First-principles data

GeBi$_{2}$Te$_{4}$, sheet
functional: r²SCAN
calculated maximum gap around the Fermi energy: 0.696 eV
calculated gap between the highest occupied and lowest unoccupied levels: 0.696 eV

SnGePI, sheet
functional: LDA
electron affinity (EA): 4.40 eV

rhombohedral Li$_{2}$TaNbO$_{6}$ (R3, rhombohedral), neutral Li vacancy defect (site 1 of 2), 40-atom supercell
functional: GGA-PBE
average outward relaxation of the first-neighbor shell around the defect: 0.115 Å
largest host-atom relaxation distance: 0.158 Å

tetragonal SrAuSi$_{3}$ (I4mm, tetragonal)
functional: GGA-PBE
D(E) averaged from about 0.2 eV below to about 0.2 eV above E$_{F}$: 0.270 states/eV per atom

rutile-type zinc fluoride, (110)-oriented surface, film 6.7 angstroms in thickness
functional: GGA-PBEsol
⟨d$_{NN}$⟩: 1.966 Å
distance between the top and bottom atomic planes of the slab: 6.232 Å
minimum interatomic distance: 1.925 Å

monoclinic ordered PbS$_{0.8}$Se$_{0.2}$ (C2/m, monoclinic), neutral Pb vacancy defect (next to 5 S and 1 Se), 30 atoms per supercell, pure elements as reference
functional: GGA-PBE
remark: doubtful
E$_{form}$: 1.98 eV

Sb2SSeTe (R3m)
functional: PET-MAD-S 1.6+D3(BJ) (machine-learned potential)
second-order elastic constant C$_{44}$: 21.57 GPa
Poisson's ratio (Hill): 0.275

trigonal MgZnSSe (P3m1, trigonal)
functional: GGA-PBEsol
G$_{VRH}$: 20.84 GPa
VRH-averaged elastic modulus E: 56.07 GPa
second-order elastic constant C$_{11}$: 92.72 GPa
second-order elastic constant C$_{12}$: 48.88 GPa
second-order elastic constant C$_{13}$: 40.67 GPa
second-order elastic constant C$_{33}$: 98.51 GPa

1T-chromium ditelluride (P$\bar{3}$m1, trigonal), sheet, 1 layer thick
functional: r²SCAN+rVV10
D(E) averaged from about 0.2 eV below to about 0.2 eV above E$_{F}$: 0.425 states/eV per atom
DOS spin polarization near E$_{F}$: 49.26 %
maximum spin magnetic moment on a single atom: 2.982 μ_B

CdMnBrCl3, sheet
functional: GGA-PBE
magnetic moment: 0.83 μ_B/atom

monoclinic Hf$_{3}$Zr$_{3}$CN$_{5}$ (Cm, monoclinic), neutral C antisite on the N site (site 5 of 5), 36-atom supercell
functional: GGA-PBE
average outward relaxation of the first-neighbor shell around the defect: -0.006 Å
largest host-atom relaxation distance: 0.022 Å

orthorhombic Hg$_{2}$SiO$_{4}$ (Fddd, orthorhombic)
functional: LDA
formation energy from the elements: -1.57 eV per atom

hexagonal TiSiC$_{2}$ (P6$_{3}$mc, hexagonal), (11$\bar{2}$0)-oriented surface, film 8.1 angstroms in thickness
functional: GGA-PBEsol
electron affinity (EA): 3.70 eV

tetragonal ordered Sc$_{0.5}$In$_{0.5}$N (P4/mmm, tetragonal), (110)-oriented surface, film 4.6 angstroms in thickness
functional: HSE
VBM depth below vacuum: 4.20 eV

monoclinic Ti$_{4}$CN$_{3}$ (C2/m, monoclinic), (010)-oriented surface, film 4.5 angstroms in thickness
functional: GGA-PBEsol
work function Φ: 3.59 eV

orthorhombic SrCaNbTiO$_{6}$ (Pmmm, orthorhombic)
functional: LDA
remark: doubtful: it includes the strain energy of another functional's geometry
formation energy from the elements: -3.37 eV per atom

hexagonal WSTe (P$\bar{6}$m2, hexagonal), neutral S vacancy defect, 24-atom supercell
functional: PBE+D3(BJ)
remark: doubtful
net spin magnetization integrated over the cell: 0.231 μ_B
maximum spin magnetic moment on a single atom: 0.063 μ_B

trigonal Ag$_{5}$Pb$_{2}$O$_{6}$ (P$\bar{3}$1m, trigonal), As on the Pb site, 25% As-doped
functional: GGA-PBE
remark: doubtful
lattice volume change on a per-atom basis: -3.368 %

RbYS2 (R-3m)
functional: GGA-PBE
lattice constant a: 4.076 Å
unit-cell edge length c: 23.02 Å
measured: a = 4.044 Å (X-ray diffraction)

Ga4PAs3 (R3m), Sn substituting for Ga (site 4 of 4), under -0.5% of biaxial strain in the (0001) plane ({111} on the underlying cubic axes), 1 in 16
functional: PBE+D3(BJ)
remark: doubtful: it includes the strain energy of another functional's geometry
substitution energy: 1.30 eV

ZrSc2Ru3P3 (Amm2)
functional: MACE-MPA-0 (machine-learned potential)
formation energy from the elements: -1.15 eV per atom

rhombohedral HfZrCN (R3m, rhombohedral), neutral N vacancy defect, 28 atoms per supercell, pure elements as reference
functional: MACE-MPA-0 (machine-learned potential)
E$_{form}$: 3.49 eV

trigonal ordered Ga$_{0.5}$Al$_{0.5}$As (P3m1, trigonal), Zn on the Al site, (0001)-oriented, in-plane biaxial strain of -0.8%, 1 of 9 sites doped
functional: GGA-PBEsol
lattice constant a: 3.979 Å
unit-cell edge length c: 6.638 Å
mean distance between the dopant and its 4 nearest neighbours: 2.423 Å
lattice volume change on a per-atom basis: 0.180 %

rhombohedral RuIr (R$\bar{3}$m, rhombohedral), (11$\bar{2}$0)-oriented surface, film 6.8 angstroms in thickness
functional: PW91
surface energy σ: 3.11 J m-2